{"formula": "Zn8Ga4TaSb3N16", "sg": "P1", "xc": "r²SCAN", "crystal density [g/cm3]": 6.56, "cohesion energy [eV atom⁻¹]": 3.88}
{"formula": "Y2Bi12HfOsO24", "sg": "R-3, No. 148", "xc": "r²SCAN", "bulk modulus [GPa]": 63}
{"formula": "YbAl3", "sg": "Pm-3m", "xc": "GGA-PBEsol", "mean atomic volume [Å³ per atom]": 18}
{"formula": "LaAcN2", "sg": "Pna21, No. 33", "xc": "r²SCAN+rVV10", "mean atomic volume [Å³ per atom]": 23}
{"formula": "CuCdGeO4", "sg": "P21/c, No. 14", "xc": "HSE", "remark": "the magnetic order is undecided", "net magnetization [μB per atom]": 0.0}
{"formula": "LiAl7As6S2", "sg": "Pmc21, No. 26", "xc": "r²SCAN+rVV10", "net magnetization [μB per atom]": 0.0}
{"formula": "LiCuO2", "sg": "P-4m2, No. 115", "xc": "r²SCAN+U+rVV10", "modulus of rigidity [GPa]": 49, "elastic modulus (E) [GPa]": 123}
{"formula": "Sr3CuP2", "sg": "P3m1, No. 156", "xc": "r²SCAN+rVV10", "crystal density [g/cm3]": 3.52, "E_compound − E_competing phases [meV atom⁻¹]": 155, "cohesion energy [eV atom⁻¹]": 3.75, "total density of states (TDOS) at EF [per eV per atom]": 0.22}
{"formula": "Zr2In2Si3Te", "sg": "Pmmm", "xc": "r²SCAN+rVV10", "elongation of the equilibrium crystal habit": 1.08, "flatness of the minimum-surface-energy crystal shape": 3.65, "area fraction of the dominant facet family in the Wulff shape [%]": 67, "weighted surface energy of the Wulff shape [J/m²]": 0.63, "energy of formation of a 5 nm nanocrystal [eV atom⁻¹]": -0.436, "Wulff crystal sphericity": 0.68}
{"formula": "Y18MnMo5O36", "sg": "P-1, No. 2", "xc": "r²SCAN+U", "modulus of rigidity [GPa]": 60, "elastic modulus (E) [GPa]": 160}
{"formula": "Al2O3", "sg": "R-3, No. 148", "measured": "Al2O3 (R-3c): volume 8.47 Å³/atom (diffraction)", "xc": "r²SCAN", "mean atomic volume [Å³ per atom]": 10}
{"formula": "Y4ThN5", "sg": "C2/m", "xc": "r²SCAN", "formation energy from the elements [eV atom⁻¹]": -1.9}
{"formula": "Cs2CuSc3Se6", "sg": "P321, No. 150", "xc": "r²SCAN+rVV10", "mean atomic volume [Å³ per atom]": 29}
{"formula": "MgZr3C2N2(01-18) slab", "sg": "R-3m, No. 166", "xc": "r²SCAN", "E_surf [J/m²]": 1.4}
{"formula": "ZrIr2Zn", "sg": "C2/m", "xc": "r²SCAN", "crystal density [g/cm3]": 14.41, "cohesion energy [eV atom⁻¹]": 6.06, "total density of states (TDOS) at EF [per eV per atom]": 0.32}
{"formula": "Ta7WSi16(311) slab", "sg": "P222, No. 16", "xc": "r²SCAN", "E_surf [J/m²]": 1.9}
{"formula": "Fe3Co2B3", "sg": "I-42m, No. 121", "xc": "r²SCAN", "crystal density [g/cm3]": 7.52, "E_compound − E_competing phases [meV atom⁻¹]": 96, "cohesion energy [eV atom⁻¹]": 5.42, "total density of states (TDOS) at EF [per eV per atom]": 0.66}
{"formula": "K2TlBiSe3", "sg": "P213, No. 198", "case": "H in an interstitial position", "xc": "the study of a defect (r²SCAN+rVV10, against HSE06's band edges)", "formation energy of interstitial H⁺ with the Fermi level at the valence band maximum [eV]": 0.35}
{"formula": "Ta2WO8(100) slab", "sg": "Cmcm, No. 63", "xc": "r²SCAN+rVV10", "ionization potential (semilocal DFT) [eV]": 7.41, "semilocal electron affinity χ = E_vac − EC [eV]": 5.15}
{"formula": "NaLi10Ca4NbSi4S20", "sg": "I222, No. 23", "xc": "r²SCAN+rVV10", "bulk modulus [GPa]": 45}
{"formula": "Zr3Ni(210) slab", "sg": "Pnma, No. 62", "case": "spin-paired calculation", "xc": "r²SCAN", "E_surf [J/m²]": 1.8}
{"formula": "Ba2LaReO6", "sg": "P21", "xc": "r²SCAN", "net magnetization [μB per atom]": 0.0}
{"formula": "In(SeO4)(OH)", "sg": "P-1, No. 2", "xc": "DD-RSH-CAM", "bandgap calculated with the DD-RSH-CAM functional [eV]": 7.43}
{"formula": "Sn3Ge20", "sg": "Pm-3n, No. 223", "xc": "r²SCAN+rVV10", "crystal density [g/cm3]": 4.77, "E_compound − E_competing phases [meV atom⁻¹]": 79, "cohesion energy [eV atom⁻¹]": 3.90}